Calculated properties

Y$_2$Zr$_3$Si$_4$ [P4$_1$2$_1$2], (1 1 3) slab by r²SCAN+rVV10 => surface energy 2.03 J/m²
Si$_4$TeS [P2/c], no spin by r²SCAN+rVV10 => density 3.20 g/cm³, cohesive energy 4.18 eV/atom, states at Fermi level 0.05 per eV per atom
La$_3$Rh$_2$B$_2$N$_3$ [I4/mmm], neutral N vacancy by DFT (r2SCAN) => change of the net moment by a vacancy 0.95 μB
MgCu$_4$In [F$\bar{4}$3m], (1 0 0) slab by DFT-PBEsol => surface energy 1.39 J/m²
MgNiSiO$_4$ [Pnma] by r²SCAN+U => largest atomic moment 1.70 μB, magnetisation 0.00 T, lead of parallel spins over the best other order -1 meV per magnetic atom
Ca$_3$In$_2$O$_6$ [Pmc2$_1$] by a hybrid's calculation of manganese's light (HSE06 ΔSCF on r²SCAN+U's structure, scaled to measurement) => energy of Mn²⁺'s emission 1.884 eV
NbRe [Cmmm], Co at infinite dilution by DFT (r2SCAN) => heat of solution of Co 0.66 eV, heat of solution of Co at saturation 0.66 eV, change of volume by one atom of Co -2.2 Å³
TiZn$_2$Ge [P4/mmm], (1 1 1) slab by DFT-PBEsol => surface energy 1.20 J/m²
AgCd8Sb15 [C2] by r²SCAN+rVV10 => calculated band gap 0.17 eV
Y$_3$InN$_2$ [P6$_3$/mmc], (10$\bar{1}$0) slab by the study of a molecule's splitting in DFT (r²SCAN, on a path from the gas that only a learned potential relaxed) (remark: on (10−10)) => barrier to splitting gaseous H2 in r2SCAN 0 eV
RbGaTe$_2$ [I4/mcm] by r²SCAN+rVV10 => bulk modulus 22 GPa
Li5Ti7O16 [Pnnm] by DFT (r2SCAN) => formation energy -3.08 eV per atom